Calculations on ZrSi2O6 (C2/c) with r²SCAN yield a compression modulus of 100 GPa.

Calculations on the (011) surface of orthorhombic AgZnGaTe3 (silver zinc gallium telluride) (C222) with r2SCAN+rVV10 yield a surface energy γ of 0.39 J/m^2.

Calculations on a Ni dopant on a Si site (Ni(Si)) in monoclinic Mg2Si2As3P (C2) with the study of a defect (r2SCAN, along one configuration coordinate) yield a defect luminescence FWHM at 300 K of 0.23 eV and a Huang-Rhys factor of the defect of 5.5.

Calculations on BaZr2F10 (C2/c) with HSE06 yield a calculated band-gap energy of 8.30 eV.

With r2SCAN+rVV10, we obtain for the (312) surface of tetragonal Gd4PbSb2 (gadolinium lead antimonide) (I-42d) a surface energy γ of 1.18 J/m^2.

With r²SCAN, we obtain for rhombohedral Pt3Cd2Ge (platinum cadmium germanide) (R-3m) a crystallographic density D_x of 14.23 g/cm³, an E_compound − E_competing phases of 23 meV per atom, a cohesive energy of the solid of 4.27 eV/atom and a density of states at the Fermi energy of 0.25 per eV per atom.

With r²SCAN, we obtain for triclinic Hf14ZrReO32 (hafnium zirconium rhenium oxide) (P1) (remark: the magnetic order is undecided) a total magnetic moment per atom of 0.02 μ_B/atom.

With r2SCAN+rVV10, we obtain for a monoclinic Al2Ag2SeS3(20-1) slab (C2) a surface energy γ of 0.61 J/m^2.

Calculations on triclinic Ag9Ge2O11N (P1) with r²SCAN yield a shear modulus μ of 13 GPa and a tensile modulus of 38 GPa.

With r2SCAN+U, we obtain for orthorhombic CrSmGeO5 (Pbam) a volume per atom of 11.4 Å³ per atom.

Calculations on cubic Zr6Tl2O (zirconium thallium oxide) (Fm-3m) with r²SCAN yield a shear modulus μ of 38 GPa and a tensile modulus of 103 GPa.

Calculations on hexagonal Sc4TaN5 (scandium tantalum nitride) (P6_3/mmc) with r2SCAN+rVV10 yield a total magnetic moment per atom of 0.00 μ_B/atom.

With HSE06, we obtain for tetragonal AgZn2InTe4 (silver zinc indium telluride) (I-4) a calculated E_g (direct) of 1.29 eV.

Calculations on trigonal GeSb2Te4 with the RPA on parting layers (on PBEsol's orbitals, with r2SCAN+D4's spacing and relaxation) yield an exfoliation energy in the random phase approximation of 17.8 meV/Å².

Calculations on orthorhombic LaNdSe3 (lanthanum neodymium selenide) (Pnma) with r2SCAN+rVV10 yield a volume per atom of 27.4 Å³ per atom.

Calculations on orthorhombic Ca3Hf2O7 (calcium hafnium oxide) (Cmc2_1) with HSE06 yield a calculated E_g (direct) of 6.26 eV.

Calculations on an alpha-Nb2C(011) slab (Pnma) with r2SCAN+rVV10 yield a WF of 3.90 eV.

Calculations on a neutral vacant C site (Va(C)) in trigonal HfNb2C3 (hafnium niobium carbide) (P-3m1) (μ_C at the C-rich limit) with r²SCAN yield an E_f of 0.33 eV.

Calculations on orthorhombic LuInO3 (lutetium indium oxide) (Ibca) with r²SCAN yield a shear modulus μ of 64 GPa and a tensile modulus of 170 GPa.

Calculations on tetragonal CdSe (cadmium selenide) (P4/nmm) with r2SCAN+rVV10 yield a volume per atom of 24.7 Å³ per atom. Experiment gives CdSe (P63mc) a volume of 28.05 Å³/atom (diffraction).

With r²SCAN, we obtain for the (011) surface of ZrMoN2 (Pnma) a WF of 2.68 eV.

With r2SCAN+U+rVV10, we obtain for the (010) surface of Ti2VO4 (Fdd2) an IP of 4.00 eV.

With r²SCAN, we obtain for the (21-31) surface of hexagonal GdIr3B2 (gadolinium iridium boride) (P6/mmm) a WF of 4.28 eV.

Calculations on the (110) surface of KPN2 (I-42d) with r2SCAN+rVV10 yield an IP of 4.30 eV.

Calculations on CaCu5 (P6/mmm) with r²SCAN yield a compression modulus of 104 GPa.

Calculations on Mg2ZnSb2 (P3m1) with r²SCAN yield a total magnetic moment per atom of 0.00 μ_B/atom.

With r²SCAN, we obtain for Mg32Rh31Si32P (Cm) an enthalpy of formation of -0.72 eV/atom.

With r²SCAN, we obtain for AgMoO2(AsO4) (Pnma) a compression modulus of 62 GPa.

Calculations on a tetragonal intermetallic Sc3TaRu4(104) slab (I4/mmm) with r²SCAN yield a WF of 3.65 eV.

With r²SCAN, we obtain for orthorhombic BaZn2O3 (barium zinc oxide) (Cmc2_1) a high-frequency dielectric constant ε_∞ (r2SCAN) of 3.98.

Calculations on ThNi2Zn9 (I41/amd) with r²SCAN yield an enthalpy of formation of -0.29 eV/atom.

With r²SCAN, we obtain for a neutral Al vacancy in TbAg8Al4 (I4/mmm) (Al-rich) an E_f of 1.39 eV.